DFT results

At the DFT-PBEsol level, orthorhombic Al8Co3Pt5 [Pmmm, orthorhombic] shows a net magnetic moment μ of 0.15 μB per atom.
At the PET-OMat-S (machine-learned potential) level, hexagonal diamond (carbon) shows a frequency of the lowest Γ-point optical mode (negative values denote imaginary frequencies) of 531.6 cm-1.
According to MACE-MPA-0 (machine-learned potential), Zr4Ti2NbN7 [R-3m] (+1% biaxial strain in the (0001) plane, other dimensions held) has a strain energy E_s of 4.006 meV/atom and a mean in-plane stress (negative in compression) of 5.551 GPa.
According to DFT (r2SCAN), rhombohedral CoRu [R-3m, rhombohedral] (at the lattice parameters of CoFe) has an electronic DOS in a window of about ±0.2 eV centered on the Fermi energy of 1.111 states/eV per atom, an avg. Fermi velocity v_F of 4.810 10⁵ m/s, a spin polarization ratio near the Fermi energy of -20.56 % and a largest atomic spin magnetic moment of 1.302 μB.
According to EAM (force field), rhombohedral Al2Cu2Ni [R3m, rhombohedral] (remark: doubtful: it relaxed to a cell whose proportions differ from the given one's by over 8%) has a mean atomic volume of 13.7 Å3/atom.
According to DFT-PBE, Er2Ti2Ni15 [R-3m] has an a-axis length of 8.277 Å and a lattice parameter c of 12.31 Å.
At the DFT (r2SCAN) level, hexagonal C2SiSn [P63mc, hexagonal] (+1.5% shear, axes [1-100] and [0001]) (remark: doubtful) shows a m_e* of 0.31 m_0.
According to mBJ, GaCdInO4 [R3m] (at 7.5 GPa) (remark: doubtful) has a harmonic average of the effective mass of holes over crystal directions of 2.180 m_0.
Experimentally, CsPbBr3 (Pnma) has a volume of 39.83 Å³/atom (diffraction). According to DFT-PBEsol, orthorhombic cesium lead bromide has a mean atomic volume of 36.7 Å3/atom.
Measurements on HfO2 (P21/c) find a Debye temperature of 484 K (polycrystal, from elastic constants, from sonic-resonance elastic moduli). Measurements on HfO2 (phase not stated) find a Poisson's ratio of 0.2. According to MACE-MPA-0 (machine-learned potential), rutile HfO2 [P42/mnm] has a stiffness matrix element C44 of 108.3 GPa, a ν_H of 0.289, an aggregate compressional wave velocity V_P of 6.175 km/s, a transverse wave speed c_T in a polycrystalline solid of 3.362 km/s and an elastic Debye temperature θ_D of 478.1 K.
At the rSCAN level, trigonal CdMg2O6Zn3 [P3m1, trigonal] (+2% equibiaxial strain in (11-20)) shows a m_e* of 0.25 m_0.
At the WC level, A-site-ordered perovskite CaCu3O12V4 shows a net magnetic moment μ of 0.00 μB per atom.
According to MACE-MPA-0 (machine-learned potential), orthorhombic AgAu3Sn4 [Pmma, orthorhombic] has a mean atomic volume of 23.9 Å3/atom.
At the HSE06@PBE level, Al2SeS [P-6m2] shows a calculated smallest direct gap of 3.113 eV.
Experimentally, LaSe (Fm-3m) has a volume of 27.82 Å³/atom (diffraction). According to WC, rock-salt lanthanum monoselenide has a mean atomic volume of 27.4 Å3/atom.
At the r2SCAN+rVV10 level, hexagonal MoS2Te2W [P-6m2, hexagonal] (+1.6% equibiaxial strain in (10-10)) shows a mean atomic volume of 22.1 Å3/atom.
According to PW91, wurtzite MgO [P63mc] (on the lattice of ZnO) has a m_e* of 0.33 m_0.
As measured, ZrSiO4 (tetragonal, I41/amd) has a formation enthalpy of -486.4 kcal/mol (298 K). At the DFT-PBEsol level, ZrSiO4 [P21212] shows a heat of formation of -2.98 eV atom⁻¹.
Experiment gives unstrained LiO4Ti2 (Fd-3m) a volume of 10.55 Å³/atom (diffraction). According to GFN1-xTB (tight binding), spinel LiO4Ti2 (+3% equibiaxial strain in (001)) has a mean atomic volume of 8.2 Å3/atom.
According to DFT-PBEsol, a sheet of LaNdSe6 (at the lattice parameters of NdLaTe6) has a calculated energy gap of 0.00 eV.
At the DFT-PBE level, tetragonal NbO8Si2Y [I-4, tetragonal] (-3.6% equibiaxial strain in (001)) shows a strain energy E_s of 38.02 meV/atom and a mean in-plane stress (negative in compression) of -16.80 GPa.
At the GFN1-xTB (tight binding) level, hexagonal tungsten sulfoselenide (WSeS) [P-6m2, hexagonal] (-2.25% axial strain along [11-20] at fixed cross-section) shows a harmonic average of the effective mass of holes over crystal directions of 0.746 m_0, a strain energy E_s of 5.878 meV/atom and a σ (uniaxial, tension positive) of -4.849 GPa.
According to DFT-PBE, HfZr3O8 [Pmm2] (-1.6% biaxial strain in the (100) plane) (remark: without LO-TO splitting) has an ω_max(Γ) of 684 cm-1.
At the MACE-MPA-0 (machine-learned potential) level, Ca2H3NO6 [P-62m] (remark: doubtful: the cell is unstable against strain in DFT) shows a stiffness matrix element C11 of 97.57 GPa, a stiffness matrix element C12 of 60.04 GPa, a stiffness matrix element C13 of 33.05 GPa, a stiffness matrix element C33 of 111.6 GPa and a stiffness matrix element C44 of -27.03 GPa.